DFT results

crystal  symmetry  case  method  remark  calculated widest gap near the Fermi level [eV]  calculated gap between filled and empty levels [eV]  expt.
copper zinc silicon sulfide  No. 31  carbon dopant on a silicon site, substituted fraction x = 1/4  DSH  -  2.918  2.918  undoped Cu2ZnSiS4 (orthorhombic wurtz-stannite, Pmn21): optical gap = 3.25 eV (optical band edge)
zirconium dioxide  No. 12  neutral zirconium monovacancy (site 1 of 2), 36-atom supercell  r2SCAN+D3(BJ)  -  3.028  0.243  undoped ZrO2 (P21/c): band gap = 5.5 eV
Mo3SSe7W  No. 156  -  evGW0@r2SCAN  -  1.147  1.147  -
P2S6Zr  No. 84  -  DFT-HSE06  -  2.532  2.532  -
In3AlP2As2  Amm2  Sn substituting for In (site 2 of 2), 1 in 12  DFT-PBEsol  -  0.343  0.000  -
nickel(II) oxide  No. 166  sulfur dopant on an oxygen site, substituted fraction x = 1/14  CAM-B3LYP  doubtful: the step to a band edge, which was taken from another method's bands, may not hold here  6.891  6.891  undoped NiO (R-3m): band gap = 4.0 eV (powder, O K-edge x-ray emission and absorption)
SSe3Zn4  No. 8  neutral selenium monovacancy (site 2 of 3), 32-atom supercell  DFT-HSE06  -  2.732  2.732  -
BaMgO2  P3121  neutral Ba vacancy, 36-atom cell  mBEEF  -  3.921  0.000  -